Calculated properties

monoclinic Al2 Ga3 In1 N6 (Cm); PET-OMat-S (machine-learned potential); min. optical phonon freq. at Γ (imag. as negative) 105.6 cm-1
TiS2 (P-3m1), on the lattice of TiSe2; rev-vdW-DF2; min. optical phonon freq. at Γ (imag. as negative) 67.80 cm-1
B2 MgAg; PBEsol; cell volume per atom 17.7 A^3/atom; vs lab value: volume 18.16 Å³/atom (diffraction)
trigonal As2 Cd2 Sr1 (P-3m1); HSE06@PBE; computed electronic band gap 0.88 eV
trigonal Ag1 Ga1 Se1 Te1 (P3m1); PBE+D3(BJ); computed electronic band gap 0.00 eV
L21 Co2MnGe; PBEsol; theoretical density 9.024 g cm⁻³; average nearest-neighbor distance ⟨dNN⟩ 2.448 Å; lattice parameter along the a axis 5.653 Å; average distance from the Ge site to its 8 nearest neighbors 2.448 Å; vs lab value: a = 5.743 Å (Heusler)
monoclinic Ba1 In2 O5 Sr1 (Cc); HSE06@PBE; computed minimum direct band gap 2.217 eV
cubic Al1 Sb1 (Pa-3); PET-OMat-S (machine-learned potential); cell volume per atom 27.5 A^3/atom; vs lab value: Al1 Sb1 (F-43m): volume 28.86 Å³/atom (diffraction)
hexagonal close-packed Al; LDA; cell volume per atom 16.0 A^3/atom; vs lab value: Al (Fm-3m): volume 16.41 Å³/atom (diffraction)
ScYN2 (P4/mmm); r2SCAN (remark: doubtful); min. optical phonon freq. at Γ (imag. as negative) -121.1 cm-1
NbSiAs (P4/nmm); r2SCAN (remark: without LO-TO splitting); highest-frequency Γ mode without LO–TO splitting 413 cm-1
WNBr (P-6m2); HSE06; computed electronic band gap 0.00 eV
BaPbZrNbO6 (P4mm); PBE; theoretical density 7.201 g cm⁻³; average nearest-neighbor distance ⟨dNN⟩ 2.228 Å; lattice parameter along the a axis 4.158 Å; lattice parameter c 8.329 Å; mean radius of the first coordination shell around the niobium site 2.015 Å
trigonal ordered In0.25Ga0.75Se (P3m1); PBE+D3(BJ); stiffness matrix element C13 11.93 GPa; stiffness matrix element C33 35.81 GPa; stiffness matrix element C44 10.21 GPa; Poisson's ratio νH in the Hill approximation 0.252
tetragonal Cr1 Ni3 Se4 Tl2 (P-4m2); rev-vdW-DF2; electronic density of states near the Fermi level (within about 0.2 eV) 0.947 states/eV per atom; spin polarization near the Fermi level 35.74 %; highest spin magnetic moment among all atomic sites 2.655 μ_B
trigonal Ge2 Te5 V2 (P-3m1); rVV10; cell volume per atom 27.2 A^3/atom